Computed values

We ran r²SCAN+rVV10 on MgO(100) with a NdZn(100) overlayer and found that its shortest interatomic distance across the interface is 2.03 Å and its interfacial dipole shift is 1.75 eV. Experimentally, GaPO4 (P3121) has a band gap of 7.1 eV. When alpha-cristobalite gallium orthophosphate is calculated with r²SCAN, the calculated energy band gap is 5.36 eV. When Fm-3m NaCl(100) on P63/mmc CaIn2P2(10-12) is calculated with r²SCAN+rVV10, the ideal work of separation (W$_{sep}$) is 0.411 J m⁻², the shortest interatomic distance across the interface is 2.77 Å and the interfacial dipole shift is -1.54 eV. When CdSnAs$_{2}$(110) with a Hf(10$\bar{1}$1) overlayer is calculated with r²SCAN+rVV10 (remark: this method failed a lab check: work of separation), the ideal work of separation (W$_{sep}$) is 2.57 J m⁻². We ran dielectric-dependent PBE0 on amorphous Zr0.7Si0.3O2 on GaN (remark: a learned potential made the glass) and found that its calculated E$_{g}$,ins is 6.22 eV. When Ta3Ru on amorphous HfSiO4 is calculated with r²SCAN (remark: a learned potential made the glass; this method failed a lab check: effective work function on HfO₂), the WF_eff is 4.10 eV. When the In$_{x}$Ga$_{1-x}$Sb (x = 0.25)–Al$_{x}$Ga$_{1-x}$Sb (x = 0.3125) heterointerface, pseudomorphic on In$_{0.125}$Al$_{0.875}$Sb(001) is calculated with HSE06 with spin–orbit coupling, the conduction-band offset (Al$_{0.3125}$Ga$_{0.6875}$Sb minus In$_{0.25}$Ga$_{0.75}$Sb) is 0.344 eV, the valence-band offset (In$_{0.25}$Ga$_{0.75}$Sb minus Al$_{0.3125}$Ga$_{0.6875}$Sb) is 0.116 eV, the calculated energy gap of In$_{0.25}$Ga$_{0.75}$Sb is 0.323 eV and the calculated energy gap of Al$_{0.3125}$Ga$_{0.6875}$Sb is 0.782 eV. When ZnGa$_{2}$O$_{4}$(110) with an InGaP$_{2}$(112) [zincblende (110)] overlayer is calculated with r²SCAN+rVV10, the ideal work of separation (W$_{sep}$) is 1.34 J m⁻², the shortest interatomic distance across the interface is 1.98 Å and the interfacial dipole shift is -0.0878 eV. We ran r²SCAN+rVV10 on CuGaS$_{2}$(110) with a CaCl$_{2}$(010) overlayer and found that its ideal work of separation (W$_{sep}$) is 0.412 J m⁻², its shortest interatomic distance across the interface is 2.28 Å and its interfacial dipole shift is -0.0691 eV. When P4/nmm BiOBr(001) on Fd-3m Ge(100) is calculated with r²SCAN+rVV10 with HSE06 band edges, the valence-band offset (BiOBr minus Ge) is -3.14 eV and the conduction-band offset (BiOBr minus Ge) is -1.02 eV. We ran r²SCAN+rVV10 on Ca$_{2}$Si(100) with a TaMoN(001) overlayer (remark: this method failed a lab check: work of separation) and found that its ideal work of separation (W$_{sep}$) is 0.982 J m⁻². When PdSi deposited on SiGe(100) is calculated with r²SCAN, the interfacial energy γ is 1.07 J m⁻².